Computed values

PBE+U run on perovskite TbNiO3 [Pnma, No. 62] finished: volume = 11 Å³/atom
WC run on trigonal CdZn5O6 [P3m1, No. 156], under an applied pressure of 4 GPa finished: volume = 12 Å³/atom
DFT (PBEsol) run on tetragonal Pd5TlAs [P4/mmm, No. 123] finished: volume = 16 Å³/atom
DFT (PBE) run on hexagonal Zn2Cl3Br [P-6m2, No. 187] finished: volume = 26 Å³/atom
GFN1-xTB (tight binding) run on zinc-blende AlP [F-43m, No. 216], (001) in-plane biaxial strain of +0.8% finished: volume = 22 Å³/atom
DFT (PBEsol) run on Sc2TiAlO6 [P4/mmm] finished: volume = 10 Å³/atom
vdW-DF-cx run on orthorhombic MgSiP2 [Pna21, No. 33] finished: volume = 21 Å³/atom; vs measured: MgSiP2 (I-42d): volume 20.65 Å³/atom (diffraction)
PET-MAD-S 1.6 (machine-learned potential) run on hexagonal BaW6O18 [P6mm, No. 183], (0001) in-plane biaxial strain of +1.5% finished: volume = 15 Å³/atom
PET-OMAD-S (machine-learned potential) run on tetragonal SnGe [I-4m2, No. 119] finished: volume = 23 Å³/atom
DFT (PBEsol) run on bcc Cs finished: volume = 109 Å³/atom; vs measured: volume 110.45 Å³/atom (5 K, diffraction)
DFT (PBEsol) run on SbCoO3 [P4mm], at 6 GPa finished: volume = 10 Å³/atom
GFN1-xTB (tight binding) run on rhombohedral In4Ga3N6As [R3m, No. 160] finished: volume = 16 Å³/atom
DFT (PBEsol) run on beta-Si3N4 [P63/m], +1.5% uniaxial strain along [0001] finished: volume = 11 Å³/atom; vs measured: unstrained Si3N4 (P63/m): volume 10.40 Å³/atom (295 K, diffraction)
Tersoff (force field) run on monoclinic SiGe [C2/c, No. 15], under an applied pressure of 0.5 GPa finished: volume = 21 Å³/atom
MACE-MPA-0 (machine-learned potential) run on TaVS5 [I4mm], at 2 GPa (remark: doubtful: it relaxed to a cell whose proportions differ from the given one's by over 8%) finished: volume = 31 Å³/atom
GFN1-xTB (tight binding) run on cubic In4SbP3 [P-43m, No. 215], (001) in-plane biaxial strain of +1.5% finished: volume = 28 Å³/atom
PET-OMat-S (machine-learned potential) run on La2TiO5 [Pnma], -1% uniaxial strain along [100] finished: volume = 16 Å³/atom; vs measured: unstrained La2TiO5 (Pnma): volume 15.47 Å³/atom (diffraction)
DFT (r2SCAN) run on hexagonal FeSb [P63/mmc, No. 194] (remark: doubtful) finished: volume = 19 Å³/atom
rSCAN run on L12 LuPt3 [Pm-3m] finished: volume = 17 Å³/atom; vs measured: volume 16.33 Å³/atom (diffraction)
PET-OMat-S+D3(BJ) (machine-learned potential) run on orthorhombic Ga2AlPAs2 [Imm2, No. 44], -1.2% strain applied along the [001] axis finished: volume = 22 Å³/atom
DFT (PBE) run on Ni4GeSi [Pmmn], -0.8% uniaxial strain along [010] finished: volume = 11 Å³/atom
PET-MAD-S 1.6 (machine-learned potential) run on monoclinic NbWSi4 [C2/m, No. 12] finished: volume = 14 Å³/atom
PET-OMat-S (machine-learned potential) run on Pt2Cu3Al5 [P4/mmm], -1.5% biaxial strain in the (001) plane finished: volume = 14 Å³/atom
GFN1-xTB (tight binding) run on orthorhombic Ga4PAs3 [Amm2, No. 38] finished: volume = 24 Å³/atom
DFT (PBE) run on LuTlSSe [R3m] (remark: doubtful) finished: volume = 27 Å³/atom
PW91 run on SrSnO3 [Pm-3m], at 10 GPa finished: volume = 13 Å³/atom; vs measured: SrSnO3 (Pnma) at ambient pressure: volume 13.13 Å³/atom (diffraction)
DFT (PBE) run on tetragonal ZrTi2N3 [I4/mmm, No. 139], (001) in-plane biaxial strain of +2% finished: volume = 11 Å³/atom
DFT (PBEsol) run on tetragonal LiSbSe2 [I41/amd, No. 141], (100) in-plane biaxial strain of -1.5% finished: volume = 22 Å³/atom
revPBE+D3(BJ) run on rhombohedral Cd2SeTe [R-3m, No. 166], -1.2% strain applied along the [0001] axis finished: volume = 24 Å³/atom
PBE+D3(BJ) run on 3R-TaS2 [R3m, No. 160] finished: volume = 19 Å³/atom; vs measured: TaS2 (Fmm2): volume 35.06 Å³/atom (diffraction)
PET-OMAD-S (machine-learned potential) run on PbHgSeTe [R3m], at 1.5 GPa finished: volume = 27 Å³/atom
PBE+D3(BJ) run on hexagonal TaNbS2Te2 [P-6m2, No. 187] finished: volume = 21 Å³/atom